DFT results

| formula | space group | system | theory | result | lab value |
|---|---|---|---|---|---|
| OsSbP | Pmn2_1, orthorhombic | - | HSE06 hybrid DFT | computed bandgap energy 0.90 eV | - |
| BaSr(O2)2(0 0 1) slab | P4/mmm, tetragonal | - | r2SCAN meta-GGA | surface energy γ 0.33 J/m² | - |
| Pd20Rh4Te15 | P1, triclinic | ISPIN = 1 | r2SCAN meta-GGA | formation enthalpy -0.31 eV per atom | - |
| K2Ba3Hf2O5ClF5 | P4/nmm, tetragonal | - | HSE06 hybrid DFT | computed direct gap Eg^dir 5.58 eV | - |
| Pt4Al(1 3 0) slab | I4/m, tetragonal | - | r2SCAN meta-GGA | surface energy γ 1.66 J/m² | - |
| WSi(2 0 1) slab | P2_13, cubic | - | r2SCAN meta-GGA | workfunction 4.58 eV | - |
| Cs3In2Sb3 | Cmcm | - | r2SCAN meta-GGA | formation enthalpy -0.53 eV per atom | - |
| TbIr2Si2 | P4/nmm | - | r2SCAN meta-GGA | V/N 16.6 Å³/atom | TbIr2Si2 (I4/mmm): volume = 16.22 Å³/atom (diffraction) |
| V2Mn3As3 | P6_3/mcm, hexagonal | - | r2SCAN+rVV10 | formation enthalpy -0.39 eV per atom | - |
| Ge3Mo2O12 | P2_1/c, monoclinic | - | r2SCAN+rVV10 | V/N 10.4 Å³/atom | - |
| Ta2WO8 | Cmm2, orthorhombic | - | r2SCAN meta-GGA | net magnetic moment μ 0.00 μ_B/atom | - |
| TaCoB(2 0 1) slab | Pnma, orthorhombic | - | r2SCAN meta-GGA | surface energy γ 3.33 J/m² | - |